Relaxed structures from a DFT study of interstitial Ar in YF3 (Pnma)

They can include metastable forms and reference structures, such as a clean host or a free molecule. Learned potentials proposed many of the starting structures, and made any amorphous part.

A periodic cell (ArF72Y24), relaxed in r2SCAN with forces of up to 0.15 eV/Å left:
97
Lattice="6.3732 -6.8609 4.3766 -6.3732 -6.8609 -4.3766 6.3732 0 -8.7532" pbc="T T T"
F 1.947 -6.378 -11.55
Y 2.094 -8.732 -11.025
Y 5.352 -8.367 -9.444
F 1.085 -7.361 -9.36
F 3.047 -5.164 -9.198
Y 5.602 -1.766 -9.052
Y 0.911 -5.208 -8.487
F 5.196 -10.834 -8.308
F 3.558 -8.588 -8.19
F -0.982 -6.455 -8.221
F 5.382 -3.953 -8.234
F 5.46 -6.586 -7.85
F 2.202 -10.754 -7.117
F 8.489 -10.666 -7.102
F 8.53 -6.582 -7.089
F 2.229 -6.487 -7.122
F 8.387 -4.081 -7.095
F 2.189 -3.903 -7.062
Ar 6.35 -8.889 -6.984
F 0.23 -8.579 -6.939
F 6.305 -1.77 -6.927
Y 4.047 -12.049 -6.804
Y 4.086 -5.202 -6.751
Y 2.439 -8.613 -6.278
F 6.218 -11.951 -6.151
Y 2.414 -1.749 -6.21
Y 8.897 -8.606 -6.126
F -2.053 -7.305 -6.073
F -0.081 -5.198 -6.148
F 6.173 -5.117 -5.992
F 4.253 -3.046 -5.964
F 4.265 -0.451 -6.001
F 4.234 -9.943 -5.846
F 4.267 -7.361 -5.806
F 1.124 -9.901 -4.898
F 7.358 -7.384 -4.903
F -5.313 -7.294 -4.919
F 1.148 -7.304 -4.891
F 7.487 -3.01 -4.935
F 7.443 -9.859 -4.811
F 9.397 -5.285 -4.809
F -3.338 -5.155 -4.765
F 1.098 -3.021 -4.843
F 3.072 -12.059 -4.711
Y -0.733 -8.581 -4.724
F 3.108 -5.24 -4.738
Y 5.583 -1.742 -4.607
Y 5.455 -8.618 -4.304
Y 0.864 -12.032 -4.057
F -2.978 -8.574 -4.111
Y 7.259 -5.171 -4.092
Y 0.921 -5.141 -4.071
F 9.763 -8.611 -3.977
F 3.384 -1.649 -3.985
F 3.285 -8.624 -3.858
F -1.091 -3.922 -3.886
F 5.387 -10.785 -3.759
F -1.021 -10.73 -3.832
F -1.007 -6.456 -3.846
F 11.709 -6.499 -3.822
F 5.396 -3.868 -3.778
F 5.387 -6.455 -3.708
F 2.468 -3.769 -2.858
F 2.171 -13.311 -2.665
F 2.155 -10.762 -2.653
F 8.529 -6.499 -2.704
F 0.147 -8.557 -2.641
F 2.167 -6.433 -2.613
Y -2.437 -5.219 -2.538
F 0.198 -1.78 -2.52
Y 4.075 -12.045 -2.431
F 6.565 -8.61 -2.42
Y 4.111 -5.163 -2.393
F 0.446 -4.494 -1.982
Y 2.427 -1.729 -1.915
F -0.159 -12.06 -1.849
F -2.307 -9.897 -1.752
Y 2.377 -8.634 -1.823
F -2.623 -7.458 -1.828
F 4.292 -9.874 -1.668
F 6.311 -5.164 -1.744
F 4.276 -7.363 -1.62
F -2.064 -3.074 -1.648
F 4.373 -2.999 -1.648
F -0.829 -6.199 -1.327
F 0.899 -9.866 -0.599
F 1.106 -7.416 -0.458
F 7.468 -7.328 -0.45
F 3.078 -5.164 -0.368
F 1.209 -2.862 -0.279
Y 5.567 -8.627 -0.196
Y 0.803 -5.243 0.066
Y 0.76 -11.982 0.211
F 3.365 -8.655 0.445
F 5.322 -6.462 0.519
Y 3.988 -5.194 1.885
F 4.347 -7.338 2.707

A periodic cell (ArF72Y24), relaxed in r2SCAN with forces of up to 0.18 eV/Å left:
97
Lattice="6.3732 -6.8609 4.3766 -6.3732 -6.8609 -4.3766 6.3732 0 -8.7532" pbc="T T T"
F 2.069 -6.408 -11.489
Y 2.32 -8.56 -10.698
F 1.065 -7.32 -9.265
Y 5.58 -8.316 -9.234
F 2.989 -5.095 -9.188
Y 5.539 -1.789 -9.025
F 5.059 -11.309 -8.826
Y 0.821 -5.15 -8.515
F 3.402 -8.58 -8.386
F 5.251 -6.327 -8.314
F -1.061 -6.454 -8.236
F 5.3 -3.861 -8.216
F 6.967 -7.931 -7.378
F 2.138 -10.776 -7.159
F 8.413 -10.691 -7.127
F 2.143 -6.419 -7.142
F 8.725 -6.304 -7.095
F 2.092 -3.861 -7.123
Ar 5.663 -9.851 -6.975
F 0.081 -8.599 -6.985
F 8.581 -3.836 -7.041
Y 3.915 -12.182 -6.896
F 6.505 -1.79 -6.918
Y 3.996 -5.153 -6.837
Y 2.264 -8.569 -6.389
Y 2.299 -1.773 -6.259
F 6.132 -12.176 -6.165
Y 8.732 -8.456 -6.241
F -0.153 -5.159 -6.19
F 6.225 -5.143 -6.202
F 4.262 -7.37 -6.062
F 4.209 -3.021 -6.056
F -2.13 -7.292 -6.046
F 4.168 -0.499 -6.035
F 3.743 -9.901 -5.542
F 1.014 -9.854 -4.951
F 1.015 -7.285 -4.968
F 7.343 -9.797 -4.927
F -5.317 -7.324 -4.916
F 7.258 -7.301 -4.899
F 0.997 -3.008 -4.9
F 7.422 -3.004 -4.88
F 3.011 -12.171 -4.809
F -3.363 -5.121 -4.789
F 2.992 -5.127 -4.827
Y -0.857 -8.569 -4.665
F 9.231 -5.343 -4.741
Y 5.519 -1.733 -4.672
Y 5.367 -8.556 -4.417
Y 0.842 -12.007 -4.134
Y 7.11 -5.152 -4.092
Y 0.802 -5.144 -4.104
F 9.652 -8.56 -3.982
F -3.069 -8.538 -4.013
F 3.31 -1.742 -4.002
F -1.088 -6.405 -3.861
F 5.257 -3.852 -3.87
F -1.106 -3.839 -3.871
F 5.326 -10.751 -3.827
F -1.054 -10.703 -3.814
F 3.282 -8.359 -3.803
F 5.218 -6.394 -3.829
F 11.728 -6.647 -3.737
F 2.183 -10.693 -2.778
F 2.129 -6.377 -2.782
F 2.106 -3.821 -2.753
F 2.169 -13.308 -2.724
F 8.39 -6.507 -2.687
F 0.148 -8.5 -2.616
Y 4.023 -12.022 -2.471
F 6.456 -8.552 -2.496
Y -2.409 -5.069 -2.5
F 0.124 -1.749 -2.544
Y 3.961 -5.115 -2.436
F 0.072 -12.08 -1.938
Y 2.361 -8.564 -1.86
Y 2.348 -1.718 -1.927
F -0.203 -5.072 -1.807
F 6.205 -5.135 -1.821
F 4.253 -9.833 -1.672
F -2.094 -9.687 -1.734
F -2.211 -7.183 -1.723
F -2.186 -2.969 -1.676
F 4.231 -2.983 -1.661
F 4.218 -7.251 -1.596
F 1.078 -7.095 -0.752
F 0.899 -9.846 -0.574
F 7.391 -7.317 -0.474
F 2.974 -5.056 -0.468
F 1.078 -3.007 -0.489
Y 5.496 -8.54 -0.21
Y 0.818 -12.074 0.2
Y 0.888 -5.12 0.332
F 3.276 -8.585 0.389
F 5.275 -6.385 0.56
Y 4.157 -5.064 2.13
F 4.321 -7.281 2.767

A periodic cell (ArF72Y24, charge -1, atomic moments summing to 0.8 μB), relaxed in r2SCAN with forces of up to 0.12 eV/Å left:
97
Lattice="6.3732 -6.8609 4.3766 -6.3732 -6.8609 -4.3766 6.3732 0 -8.7532" pbc="T T T"
F 2.106 -6.448 -11.5
Y 2.323 -8.591 -10.717
F 1.042 -7.289 -9.328
F 3.034 -5.128 -9.202
Y 5.521 -8.592 -9.108
Y 5.583 -1.733 -9.071
Y 0.828 -5.194 -8.524
F 3.364 -8.53 -8.38
F 5.239 -10.778 -8.321
F -1.073 -6.446 -8.271
F 5.287 -6.402 -8.319
F 5.395 -3.866 -8.273
F 6.71 -8.871 -7.29
F 8.537 -10.777 -7.152
F 2.051 -3.837 -7.177
F 2.217 -10.615 -7.097
F 2.145 -6.391 -7.124
F 8.464 -3.914 -7.097
F 0.167 -8.495 -6.96
F 6.479 -1.727 -6.952
Y 4.001 -5.036 -6.904
Y 4.062 -11.962 -6.794
Y 8.735 -8.686 -6.29
Y 2.395 -8.501 -6.295
F 6.242 -12.046 -6.241
Ar 6.773 -6.624 -6.199
F -0.138 -5.161 -6.213
F 4.172 -0.394 -6.064
F 4.317 -9.812 -6.041
F -2.124 -7.265 -6.037
F 4.221 -7.229 -6.005
F 4.008 -2.878 -6.034
F 5.775 -4.494 -5.751
F 7.356 -10.002 -5.028
F 1.063 -9.849 -4.951
F -5.309 -7.277 -4.918
F 1.074 -7.257 -4.921
F 9.252 -5.21 -4.85
F 1.104 -2.97 -4.908
F -3.34 -5.178 -4.791
F 3.06 -5.119 -4.773
F 7.478 -2.904 -4.829
F 3.074 -11.965 -4.74
Y -0.812 -8.569 -4.696
Y 5.478 -1.717 -4.712
Y 5.494 -8.613 -4.462
F 7.685 -7.771 -4.19
Y 0.853 -5.113 -4.158
Y 0.843 -12.004 -4.11
F 9.876 -8.719 -3.997
F 3.235 -8.552 -4.02
F -3.038 -8.548 -3.99
Y 7.167 -4.944 -3.961
F 5.314 -10.793 -3.864
F -1.039 -6.431 -3.906
F 11.665 -6.439 -3.868
F -1.06 -3.879 -3.934
F 3.395 -1.648 -3.893
F -1.003 -10.708 -3.82
F 5.403 -6.386 -3.783
F 5.304 -3.683 -3.607
F 2.131 -10.731 -2.765
F 2.127 -13.279 -2.727
F 2.121 -6.402 -2.727
F 2.135 -3.842 -2.73
F 0.123 -8.57 -2.628
F 8.499 -6.206 -2.591
F 0.151 -1.723 -2.58
Y 4.021 -12.018 -2.474
Y -2.355 -5.185 -2.529
Y 3.999 -5.123 -2.477
F 6.328 -8.668 -2.372
Y 8.597 -8.476 -2.133
Y 2.337 -8.601 -1.94
F -0.165 -5.122 -1.934
Y 2.378 -1.69 -1.936
F -0.136 -12.064 -1.828
F 6.229 -5.099 -1.772
F -2.183 -9.868 -1.689
F 4.198 -9.885 -1.7
F -2.155 -7.308 -1.735
F -2.099 -3.048 -1.727
F 4.19 -7.286 -1.647
F 4.208 -2.969 -1.591
F 1.015 -9.952 -0.681
F 1.027 -7.331 -0.623
F 1.114 -2.956 -0.55
F 7.429 -7.279 -0.548
F 3.188 -5.02 -0.435
Y 5.512 -8.592 -0.249
Y 0.96 -5.148 0.037
Y 0.81 -12.012 0.247
F 3.31 -8.721 0.347
F 5.332 -6.441 0.521
F 2.475 -6.541 1.302
Y 4.038 -5.155 1.908
F 4.245 -7.341 2.733

A periodic cell (ArF72Y24, charge -1, atomic moments summing to 0.9 μB), relaxed in r2SCAN with forces of up to 0.17 eV/Å left:
97
Lattice="6.3732 -6.8609 4.3766 -6.3732 -6.8609 -4.3766 6.3732 0 -8.7532" pbc="T T T"
F 2.174 -6.397 -11.347
Y 2.409 -8.558 -10.61
F 4.004 -3.037 -10.214
F 1.103 -7.298 -9.177
F 3.059 -5.263 -9.108
Y 5.575 -8.577 -9.042
Y 0.84 -5.154 -8.457
F 3.37 -8.581 -8.332
F 5.385 -10.723 -8.205
F -1.059 -6.445 -8.22
F 5.379 -6.442 -8.201
F 5.312 -3.922 -8.217
Y 4.789 -1.748 -8.093
F 8.42 -6.378 -7.181
F 2.267 -3.91 -7.189
F 8.47 -10.741 -7.119
F 2.11 -10.725 -6.993
F 6.438 -8.573 -6.994
F 2.126 -6.459 -7.028
F 8.514 -3.836 -7.045
F 0.151 -8.578 -6.874
Y 4.052 -11.947 -6.833
Y 4.048 -5.234 -6.819
F 6.604 -1.719 -6.785
Y 8.601 -8.57 -6.36
Y 2.345 -8.589 -6.261
F -0.173 -5.289 -6.181
Y 2.306 -1.72 -6.226
F 6.223 -12.083 -6.148
F 6.214 -5.074 -6.133
F 4.359 -2.996 -6.086
F 4.379 -0.432 -6.067
F 4.245 -9.857 -6.018
F -2.107 -7.3 -5.991
F 4.239 -7.324 -6.014
F 10.096 -7.086 -5.688
F 0.95 -3.284 -5.281
F 7.231 -9.957 -5.047
F 7.265 -7.219 -5.025
F 3.062 -12.004 -4.783
F 1.063 -9.846 -4.84
F 1.074 -7.308 -4.848
F -4.909 -7.164 -4.824
F 3.064 -5.162 -4.786
F 7.483 -2.987 -4.797
F -3.236 -5.078 -4.717
F 9.415 -4.911 -4.708
Y -0.82 -8.568 -4.589
Y 5.516 -8.583 -4.629
Y 5.609 -1.718 -4.549
Y 0.833 -11.99 -4.094
F 9.005 -8.681 -4.132
Y 0.846 -5.153 -4.097
Y 7.218 -5.142 -4.087
F 3.323 -8.594 -3.977
F 3.479 -1.72 -3.987
F -2.926 -8.609 -3.867
F -1.042 -10.737 -3.807
F 5.294 -10.747 -3.796
F -1.044 -6.397 -3.815
F 5.293 -6.414 -3.823
F 11.734 -6.418 -3.844
F 5.319 -3.855 -3.845
F -0.998 -3.756 -3.729
F 1.04 -1.857 -3.497
F 2.162 -13.287 -2.776
F 8.651 -6.436 -2.845
F 2.212 -3.923 -2.753
F 2.149 -10.733 -2.693
F 2.164 -6.447 -2.713
F 6.466 -8.553 -2.615
F 0.169 -8.586 -2.548
Y 4.023 -12.04 -2.443
Y -2.343 -5.09 -2.404
Y 4.041 -5.141 -2.442
Y 2.377 -8.579 -1.9
Y 2.416 -1.738 -1.853
F -0.146 -12.022 -1.783
F -0.117 -5.147 -1.807
F 6.229 -5.055 -1.816
Ar -0.487 -1.293 -1.764
F 4.253 -7.295 -1.661
F -2.088 -9.859 -1.636
F 4.253 -9.876 -1.645
F -2.074 -7.279 -1.631
F 4.287 -3 -1.618
F 7.367 -7.059 -0.799
F 1.102 -9.856 -0.52
F 1.087 -7.298 -0.548
F 1.211 -3.05 -0.545
Y 5.619 -8.587 -0.393
F 3.098 -5.143 -0.369
Y 0.865 -5.08 0.223
Y 0.894 -12.054 0.268
F 3.421 -8.556 0.424
F 5.317 -6.467 0.578
Y 3.978 -5.146 1.958

A periodic cell (ArF72Y24, charge -2), relaxed in r2SCAN with forces of up to 0.25 eV/Å left:
97
Lattice="6.3732 -6.8609 4.3766 -6.3732 -6.8609 -4.3766 6.3732 0 -8.7532" pbc="T T T"
F 2.081 -6.446 -11.372
Y 2.31 -8.61 -10.674
F 1.044 -7.322 -9.264
F 3.065 -5.114 -9.164
Y 5.492 -8.587 -9.033
Y 5.553 -1.711 -9.026
Y 0.842 -5.172 -8.547
F 3.298 -8.631 -8.369
F -1.096 -6.412 -8.256
F 5.255 -10.731 -8.215
F 5.283 -3.828 -8.216
F 5.287 -6.565 -8.015
F 2.185 -6.492 -7.163
F 8.549 -10.752 -7.147
F 2.108 -10.72 -7.144
F 8.52 -6.428 -7.132
F 2.173 -3.942 -7.077
F 0.152 -8.619 -6.958
F 6.462 -8.624 -6.967
F 8.448 -3.864 -7.031
Y 3.956 -12.032 -6.862
Y 4.01 -5.168 -6.86
F 6.475 -1.716 -6.938
Y -2.202 -5.021 -6.503
F 0.059 -5.291 -6.418
Y 2.35 -8.604 -6.31
Y 8.66 -8.584 -6.273
Y 2.378 -1.737 -6.26
F 6.162 -12.088 -6.221
F 6.21 -5.089 -6.182
F 4.224 -9.877 -6.06
F 4.226 -0.443 -6.071
F -2.027 -7.281 -5.964
F 4.187 -7.313 -5.978
F 4.236 -2.992 -6.026
F 7.359 -10.043 -5.185
F 7.338 -7.216 -5.066
F 1.073 -7.35 -4.959
F 0.898 -2.929 -4.993
F 2.993 -11.885 -4.9
F 1.104 -9.863 -4.864
F 7.388 -2.996 -4.891
F -5.31 -7.316 -4.766
F 3.075 -5.154 -4.797
F 9.378 -5.165 -4.786
Y 5.526 -8.627 -4.727
F -3.506 -5.332 -4.71
Y -0.802 -8.625 -4.637
Y 5.524 -1.685 -4.628
Y 0.805 -5.128 -4.339
F 9.707 -8.653 -4.076
Y 7.155 -5.132 -4.107
Y 0.928 -12.053 -4.036
F -3.052 -8.584 -3.986
F 3.341 -8.538 -3.961
F 11.62 -6.461 -3.881
F 5.283 -3.857 -3.865
F 3.455 -1.735 -3.885
F -1.001 -10.702 -3.803
F 5.309 -10.692 -3.794
F -0.949 -6.538 -3.769
F 5.275 -6.433 -3.831
F 7.119 -8.85 -3.24
F 8.464 -6.471 -2.807
F 1.814 -6.275 -2.765
F -0.12 -3.914 -2.813
F 2.256 -3.713 -2.833
F 2.179 -10.719 -2.679
F 2.254 -13.213 -2.56
Y -2.308 -5.23 -2.558
F 0.061 -8.615 -2.54
Y 3.915 -5.073 -2.471
F 0.199 -1.498 -2.432
Y 2.225 -8.528 -1.967
F -2.092 -2.928 -1.875
Y 2.401 -1.643 -1.869
F 6.238 -5.021 -1.816
F -0.156 -12.018 -1.724
F -2.17 -9.904 -1.655
F 4.16 -9.649 -1.659
F -2.214 -7.398 -1.665
Ar 5.888 -7.615 -1.613
F 4.277 -2.981 -1.62
F 3.599 -6.981 -1.49
F -0.529 -5.553 -1.326
F 0.988 -9.889 -0.534
F 1.008 -7.343 -0.467
F 1.046 -3.016 -0.528
F 7.974 -7.176 -0.376
F 2.984 -4.919 -0.336
Y 0.778 -12.02 0.334
Y 0.797 -5.169 0.307
Y 5.223 -9.28 0.354
F 3.126 -8.612 0.432
F 5.362 -6.331 0.583
Y 4.031 -5.15 1.883
F 4.208 -7.318 2.684

A periodic cell (ArF72Y24, charge -2), relaxed in r2SCAN with forces of up to 0.11 eV/Å left:
97
Lattice="6.3732 -6.8609 4.3766 -6.3732 -6.8609 -4.3766 6.3732 0 -8.7532" pbc="T T T"
F 2.088 -6.441 -11.549
Y 2.325 -8.569 -10.691
F 1.032 -7.288 -9.3
F 2.792 -5.143 -9.273
Y 5.53 -8.625 -9.079
Y 5.531 -1.667 -9.078
Y 0.757 -5.146 -8.575
F 3.283 -8.631 -8.372
F 5.294 -10.746 -8.291
F -1.118 -6.421 -8.334
Y 6.907 -5.146 -8.235
F 5.311 -6.854 -7.893
F 5.317 -3.435 -7.884
F 8.46 -10.711 -7.173
F 2.15 -10.738 -7.102
F 1.999 -6.455 -7.109
F 8.444 -6.442 -7.1
F 1.997 -3.837 -7.11
F 8.444 -3.848 -7.1
F 6.545 -8.721 -6.96
F 0.16 -8.48 -6.976
F 6.548 -1.563 -6.96
Y 4.033 -12.007 -6.868
Y 4.14 -5.145 -6.901
F -0.226 -5.148 -6.353
F 6.219 -12.008 -6.265
Y 2.332 -8.635 -6.315
Y 8.698 -8.584 -6.314
Y 2.331 -1.656 -6.316
F 4.262 -9.866 -6.12
F -2.147 -7.282 -6.106
F 4.262 -0.425 -6.119
F 6.285 -5.15 -6.031
F 4.068 -7.312 -5.852
F 4.066 -2.978 -5.852
Y 1.694 -5.146 -5.132
F -5.329 -7.301 -4.954
F 1.021 -9.861 -4.935
F 7.404 -9.865 -4.926
F 1.081 -7.318 -4.899
F 7.438 -7.315 -4.932
F -3.446 -5.144 -4.883
F 1.079 -2.975 -4.901
F 7.435 -2.979 -4.935
F 3.01 -12.008 -4.796
F 9.409 -5.146 -4.785
Y 5.523 -8.579 -4.653
Y 5.522 -1.712 -4.652
Y -0.845 -8.504 -4.624
F 3.786 -5.144 -4.543
Y 0.812 -12.007 -4.069
Y 7.238 -5.146 -4.068
F 5.255 -10.733 -3.957
F 3.338 -8.767 -3.992
F -3.118 -8.621 -4.031
F 9.658 -8.522 -3.994
F 3.335 -1.525 -3.992
F -1.348 -6.529 -3.871
F 11.667 -6.406 -3.916
F -1.344 -3.766 -3.871
F -1.045 -10.711 -3.831
F 5.521 -6.529 -3.673
F 5.522 -3.761 -3.671
F 2.532 -6.573 -2.906
F 2.529 -3.721 -2.905
F 2.088 -13.295 -2.732
F 2.089 -10.718 -2.733
F 8.523 -6.415 -2.724
F 6.534 -8.671 -2.601
F 0.147 -8.566 -2.589
Ar 0.512 -5.15 -2.563
F 0.146 -1.727 -2.588
Y 3.975 -12.007 -2.511
Y -2.441 -5.146 -2.54
Y 4.162 -5.146 -2.352
Y 2.384 -8.537 -1.926
Y 2.384 -1.756 -1.926
F -0.186 -12.006 -1.826
F -2.173 -9.886 -1.706
F 4.227 -9.872 -1.729
F 6.343 -5.146 -1.744
F -2.202 -7.345 -1.63
F 4.357 -7.349 -1.591
F -2.202 -2.946 -1.63
F 4.356 -2.943 -1.593
F -1.18 -5.141 -0.813
F 1.044 -9.852 -0.578
F 7.393 -7.293 -0.557
F 0.985 -7.213 -0.62
F 0.984 -3.08 -0.62
F 3.115 -5.145 -0.355
Y 5.528 -8.651 -0.246
Y 0.81 -12.007 0.201
F 3.255 -8.532 0.345
F 5.328 -6.443 0.546
Y 3.947 -5.145 1.826
F 4.2 -7.266 2.672

A periodic cell (ArF72Y24, charge -3, atomic moments summing to 0.8 μB), relaxed in r2SCAN with forces of up to 0.22 eV/Å left:
97
Lattice="6.3732 -6.8609 4.3766 -6.3732 -6.8609 -4.3766 6.3732 0 -8.7532" pbc="T T T"
F 1.943 -6.367 -11.627
Y 2.026 -8.583 -11.157
F 1.041 -7.288 -9.37
F 3.013 -5.182 -9.254
Y 5.754 -1.723 -9.033
Y 0.875 -5.181 -8.538
F 5.242 -10.667 -8.359
F 5.242 -6.501 -8.359
F 3.494 -8.586 -8.26
F 5.382 -13.233 -8.162
F -1.012 -6.42 -8.221
F 5.382 -3.934 -8.158
F 3.606 -1.72 -8.134
F 2.201 -10.668 -7.16
F 8.546 -10.701 -7.248
Ar 6.594 -8.588 -7.156
F 2.203 -6.502 -7.162
F 8.546 -6.469 -7.245
F 8.316 -3.941 -7.245
F 2.202 -3.969 -7.122
F 0.24 -8.583 -6.994
Y 4.056 -11.979 -6.872
Y 4.056 -5.189 -6.87
F 6.162 -1.722 -6.788
Y 2.499 -8.583 -6.31
F 6.185 -11.952 -6.178
F -0.12 -5.193 -6.212
F 6.189 -5.22 -6.18
F -2.112 -7.31 -6.148
Y 2.501 -1.723 -6.135
F 4.355 -9.868 -5.973
F 4.356 -7.301 -5.974
Y 9.126 -8.586 -5.886
F 4.248 -3.114 -5.937
F 4.247 -0.33 -5.937
F -5.491 -6.881 -5.348
F 7.397 -10.025 -5.101
F 7.396 -7.149 -5.092
F 1.135 -9.873 -4.974
F 1.136 -7.294 -4.974
F 0.973 -3 -5.034
F 7.416 -3.017 -4.992
Y -0.751 -8.582 -4.866
F 9.388 -5.128 -4.874
F 3.07 -11.935 -4.82
F -3.347 -5.297 -4.839
F 3.068 -5.23 -4.819
Y 5.552 -1.722 -4.625
Y 5.641 -8.582 -4.428
Y 0.841 -12.028 -4.17
Y 0.839 -5.136 -4.172
Y 7.244 -5.125 -4.161
F -2.816 -8.583 -4.094
F -1.04 -10.698 -4.013
F 3.331 -8.583 -4.016
F -1.041 -6.467 -4.014
F 3.386 -1.722 -4.001
F -1.032 -3.917 -3.892
F 5.344 -10.732 -3.756
F 5.338 -6.425 -3.765
F 5.362 -3.882 -3.842
F 7.482 -8.597 -3.281
F 2.209 -13.317 -2.91
F 2.209 -3.846 -2.911
F 2.099 -10.758 -2.805
F 0.12 -8.582 -2.77
F 2.097 -6.407 -2.806
F 8.572 -6.343 -2.747
Y -2.429 -5.177 -2.603
F 0.186 -1.721 -2.643
Y 4.004 -12.038 -2.492
Y 4.002 -5.127 -2.491
F 5.466 -8.56 -2.32
Y 2.304 -8.583 -2.04
F -0.237 -11.743 -1.94
F -2.376 -9.879 -1.872
F -2.377 -7.289 -1.872
F -0.238 -5.423 -1.939
F 6.251 -5.115 -1.834
F 4.261 -2.995 -1.77
Y 2.268 -1.722 -1.658
F -1.941 -3.252 -1.612
F 3.886 -9.994 -1.393
F 3.868 -7.166 -1.379
F 0.88 -3.425 -0.973
F 0.998 -9.813 -0.691
Y -1.058 -8.583 -0.733
F 0.997 -7.353 -0.69
F 7.35 -7.302 -0.654
F 3.025 -4.999 -0.46
Y 5.427 -8.582 -0.183
Y 0.775 -11.892 0.149
Y 0.774 -5.273 0.15
F 5.341 -6.387 0.482
F 3.475 -8.586 0.746
Y 3.944 -5.128 1.773
F 4.432 -7.055 2.762

A periodic cell (ArF72Y24, charge -3, atomic moments summing to 0.8 μB), relaxed in r2SCAN with forces of up to 0.29 eV/Å left:
97
Lattice="6.3732 -6.8609 4.3766 -6.3732 -6.8609 -4.3766 6.3732 0 -8.7532" pbc="T T T"
F 2.152 -6.43 -11.471
Y 2.384 -8.534 -10.679
F 4.197 -3.122 -10.206
F 1.122 -7.298 -9.262
F 3.018 -5.337 -9.189
Y 5.459 -8.569 -8.869
Y 5.503 -1.665 -8.904
Y 0.832 -5.162 -8.438
F 3.274 -8.559 -8.295
F 5.471 -13.264 -8.172
F -0.958 -6.515 -8.158
F 5.301 -6.375 -8.223
F 5.371 -3.859 -8.175
F 5.348 -10.686 -8.106
F 2.361 -3.866 -7.405
F 8.593 -10.695 -7.179
F 8.425 -6.412 -7.195
F 8.436 -3.796 -7.156
F 2.227 -10.75 -7.055
F 0.134 -8.599 -6.982
F 2.118 -6.418 -6.983
F 6.521 -8.525 -6.914
F 6.567 -1.723 -6.917
Y 4.139 -12.035 -6.81
Y 4.064 -5.17 -6.8
Y 8.784 -8.593 -6.342
Y 2.375 -1.857 -6.265
Y 2.379 -8.618 -6.21
F 4.322 -7.328 -6.152
F 6.268 -5.141 -6.184
F -2.31 -7.316 -6.074
F -0.286 -5.344 -6.107
F 4.274 -3.02 -6.112
F 4.301 -0.52 -6.111
F 6.213 -12.018 -6.001
F 4.27 -9.842 -5.938
F 10.471 -7.167 -5.868
F 1.337 -3.587 -5.37
F 0.9 -9.891 -5.039
F 7.455 -9.887 -4.989
F 7.47 -7.241 -4.986
F 1.03 -7.391 -4.893
F -5.217 -7.264 -4.948
F 9.343 -4.987 -4.87
F 7.477 -2.986 -4.89
F 3.479 -12.152 -4.763
Y -0.95 -8.592 -4.807
Y 5.632 -8.552 -4.653
F 3.127 -5.319 -4.738
Y 5.595 -1.696 -4.692
F -3.009 -5.251 -4.577
Y 0.814 -5.252 -4.156
F 1.08 -1.648 -4.182
Y 7.226 -5.105 -4.102
F 5.228 -3.828 -4.079
F 3.47 -1.722 -4.057
F 3.441 -8.21 -4.048
F -1.299 -10.647 -3.874
F -2.993 -8.555 -3.901
F 9.722 -8.592 -3.942
F 5.393 -6.421 -3.889
F -0.917 -3.867 -3.773
F 5.448 -10.633 -3.676
F -0.986 -6.582 -3.741
F 2.678 -10.322 -3.456
Y 0.765 -11.409 -3.331
F 8.749 -6.467 -3.001
F 2.056 -13.262 -2.886
F 0.279 -8.996 -2.78
F 2.045 -3.877 -2.841
F 6.742 -8.481 -2.708
F 2.071 -6.431 -2.702
Y 3.983 -5.13 -2.563
Y 3.942 -11.944 -2.445
Y -2.324 -5.182 -2.42
Y 2.157 -1.696 -2.174
F -0.154 -1.633 -2.218
F 6.045 -4.758 -2.126
Y 2.361 -8.58 -1.969
F -0.157 -5.115 -1.802
F 4.059 -2.968 -1.75
F -0.515 -11.898 -1.58
F -2.166 -9.828 -1.592
F -2.082 -7.325 -1.611
F 4.264 -7.207 -1.639
F 4.217 -9.822 -1.516
Ar 7.444 -6.322 -0.941
F 0.816 -7.251 -0.734
F 1.07 -2.981 -0.571
F 2.977 -5.142 -0.465
F 0.918 -9.697 -0.448
Y 1.048 -11.921 0.062
Y 5.186 -8.521 0.124
F 2.913 -8.355 0.176
Y 0.809 -5.126 0.189
F 5.322 -6.32 0.686
Y 3.85 -5.109 1.877
